Computed values

| formula | space group | system | method | remark | highest zone-center phonon frequency [cm-1] | experiment |
|---|---|---|---|---|---|---|
| MoHfN2 | P-6m2 | - | DFT (PBE) | without LO-TO splitting | 515 | - |
| B2 LaMg | Pm-3m | +0.5% biaxial strain in the (110) plane | PET-OMAD-S (machine-learned potential) | without LO-TO splitting | 193 | - |
| SrTiO3 (strontium titanium oxide) | P4mm | - | DFT (PBE) | without LO-TO splitting | 542 | SrTiO3 (cubic perovskite, Pm-3m): highest zone-centre phonon = 546 cm⁻¹ (earlier experimental reports) |
| GaYN2 | R-3m | - | TPSS | without LO-TO splitting | 578 | - |
| SiGe9 | Imm2 | - | GFN1-xTB (tight binding) | without LO-TO splitting | 308 | - |
| Bi2Te2S | - | freestanding sheet, +3.6% uniaxial strain along a shortest lattice vector | DFT (PBE) | without LO-TO splitting | 212 | - |
| SnRbF3 | Pm-3m | - | DFT (PBEsol) | without LO-TO splitting | 119 | - |
| MoIrO5 | Pmma | - | PET-MAD-S 1.6 (machine-learned potential) | without LO-TO splitting | 824 | - |